Simulation summary

CoNiAl2 (space group P4/mmm) was studied in MACE-MPA-0 (machine-learned potential), where its ΔE_f equals -0.63 eV per atom.
Mo2S3Te (space group P3m1) (+3% uniaxial strain along [0001]) was studied in PBE+D3(BJ), where its elastic strain energy equals 2.703 meV/atom and its uniaxial stress (tension positive) equals 1.590 GPa.
Experiment gives CaMgSi2O6 (C2/c) a volume of 10.98 Å³/atom (diffraction). diopside (CaMgSi2O6) (space group C2/c) was studied in SevenNet-l3i5 (machine-learned potential), where its average volume per atom equals 11.4 A^3/atom.
Within PBE+D3(BJ), SnMgO2 (space group P4/nmm) is found to have a theoretical minimum direct band gap of 1.740 eV.
ZrSi2N4 (space group Pm) (-2% uniaxial strain along [100]) was studied in PET-OMAD-S (machine-learned potential), where its average volume per atom equals 12.0 A^3/atom.
Within DFT (PBE), a two-dimensional structure of CdSn2O3 (on the lattice of MgSn2O3) is found to have an average distance from each atom to its closest neighbor of 2.211 Å, an out-of-plane distance between the outermost atoms of 2.308 Å and a ⟨d⟩ from the Cd site to its 4 NNs of 2.208 Å.
Within LDA+U, Mg3ZnO4 (space group Pm-3m) (+2.4% uniaxial strain along [111]) is found to have a theoretical minimum direct band gap of 3.492 eV.
Within DFT (PBE), a two-dimensional structure of germanium monotelluride is found to have an ionisation energy of 4.24 eV.
Within DFT (PBE), tetragonal La2CoO4 (space group I4/mmm) (spins alternating (001) planes) (remark: doubtful: the average over energy may be far from the value at the Fermi level itself, and can even change the other way) is found to have an electronic DOS in a window of about ±0.4 eV centered on the Fermi energy of 0.312 states/eV per atom.
In experiments on BaSi6N8 (Imm2), a = 7.932, b = 9.344, c = 4.836 Å (powder X-ray diffraction, on the paper's own axes). BaSi6N8 (space group Imm2) (-1% biaxial strain in the (100) plane) was studied in r2SCAN meta-GGA, where its a-axis lattice constant equals 7.984 Å, its b lattice parameter equals 9.259 Å, its unit-cell parameter c equals 4.791 Å, its crystallographic density D_x equals 3.918 g/cm3, its average distance from each atom to its closest neighbor equals 1.777 Å and its shortest Si nearest-neighbour distance equals 1.662 Å.
Within rev-vdW-DF2, W2MoHfS8 (space group P3m1) (remark: doubtful: it includes the strain energy of another functional's geometry) is found to have a ΔE_f of -1.11 eV per atom.
Within MACE-MPA-0 (machine-learned potential), Zr2NbCN2 (space group Pm) is found to have a lowest zone-centre optic mode frequency (negative when imaginary) of 128.3 cm-1.
Pd8In3Sn (space group P-6m2) (at 8 GPa) was studied in CHGNet 0.3.0 (machine-learned potential), where its average volume per atom equals 16.2 A^3/atom.
In experiments on ZnS0.4Se0.6 (alloy, F-43m), the band gap is 2.83 eV (film, optical transmittance). Within WC, Zn5S2Se3 (space group I-4m2) (+1.5% biaxial strain in the (100) plane) is found to have a theoretical bandgap of 1.07 eV.
Within vdW-DF-cx, La2Ir2Ga3Sb3 (space group Cm) (+1% biaxial strain in the (001) plane) is found to have an electronic DOS in a window of about ±0.2 eV centered on the Fermi energy of 0.354 states/eV per atom.
Pb4Zr2Sb2O13 (space group Imm2) (-3.6% uniaxial strain along [100], other dimensions held) was studied in r2SCAN meta-GGA, where its theoretical bandgap equals 1.88 eV.
When TiO2 (P42/mnm) is measured, the volume is 10.39 Å³/atom (diffraction). Within vdW-DF-cx, titania (space group P6_222) is found to have an average volume per atom of 19.6 A^3/atom.
Within SevenNet-l3i5 (machine-learned potential), PtCuAl3 (space group P-3m1) is found to have a c44 of 26.17 GPa, a polycrystalline Poisson's ratio ν (Hill average) of 0.380, a longitudinal sound velocity v_l (polycrystalline) of 4.845 km s⁻¹, a shear sound speed (polycrystalline) of 2.129 km s⁻¹ and a Debye temperature derived from elastic moduli of 285.5 K.
TaW (space group Cmme) was studied in EAM (force field), where its average volume per atom equals 16.8 A^3/atom.
RbPbI2Br (space group Pmmm) (at 6 GPa) was studied in r2SCAN meta-GGA, where its directionally averaged hole effective mass (harmonic mean) equals 0.256 m_e.
Experimentally, LiBr0.2Cl0.8 (alloy, Fm-3m) has a highest zone-centre phonon of 189 cm⁻¹ (film, 295 K, far-infrared transmission minimum). Li5Cl4Br (space group R-3m) was studied in PET-OMat-S (machine-learned potential) (remark: without LO-TO splitting), where its highest Γ-point phonon frequency equals 384 cm-1.
Within DFT (PBE), Sr2RuTaO6 (space group P4/mmm) is found to have an average volume per atom of 13.0 A^3/atom.
Nb3VSe6 (space group P6322) was studied in DFT (PBEsol), where its a-axis lattice constant equals 5.962 Å, its unit-cell parameter c equals 12.57 Å, its crystallographic density D_x equals 6.896 g/cm3, its average distance from each atom to its closest neighbor equals 2.525 Å, its shortest Se nearest-neighbour distance equals 2.502 Å and its maximum distance from Se to its first-shell neighbors equals 2.607 Å.
Measurements on GeO2 (rutile, P42/mnm) find a band gap of 4.68 eV. Within r2SCAN meta-GGA, beta-quartz germania is found to have a theoretical bandgap of 3.76 eV.